With DFT-HSE06, we obtain for neutral Vac_S in cubic ordered Hg0.75Zn0.25S (P-43m, cubic) (relative to the pure elements, supercell of 32 atoms) (remark: doubtful: it includes the strain energy of another functional's geometry) a defect formation energy of 1.76 eV.
Calculations on the (010) surface of Ba6PtS5 (C2/m) (20.1 Å film) with r²SCAN+rVV10 yield an electron affinity of 2.02 eV.
Calculations on the (110) facet of orthorhombic ordered Sn0.25Si0.25Ge0.5 (Imm2, orthorhombic) (H-capped slab of thickness 11.8 Å) with vdW-DF yield an ionization energy of 4.65 eV.
Calculations on neutral Kr_i in tetragonal ordered Zr2Ge0.5Si0.5 (P4/mcc, tetragonal) (periodic cell with 24 atoms) with v2-sregTM yield a density of states within about 0.4 eV of the Fermi level of 0.536 states/eV per atom.
Calculations on neutral Vac_Ta in orthorhombic TaHf3N4 (Pmm2, orthorhombic) (relative to the pure elements, supercell of 32 atoms) with PET-MAD-S 1.6 (machine-learned potential) yield a defect formation energy of 2.38 eV.
With MEAM (force field), we obtain for the (001) surface of Nb8Fe (Fmmm) (6.8 Å film) a surface energy of 2.30 J/m2.
Calculations on Na3BS3 (C2/c) with DFT-HSE06 yield a lattice constant a of 11.86 Å, a lattice constant b of 6.671 Å and a lattice constant c of 8.411 Å. When Na3BS3 (C2/c) is measured, a = 11.853, b = 6.664, c = 8.406 Å (on the paper's own axes).
With DFT-HSE06, we obtain for monoclinic InAgMg2S4 (Cm, monoclinic) a volume of 23.6 Å³/atom.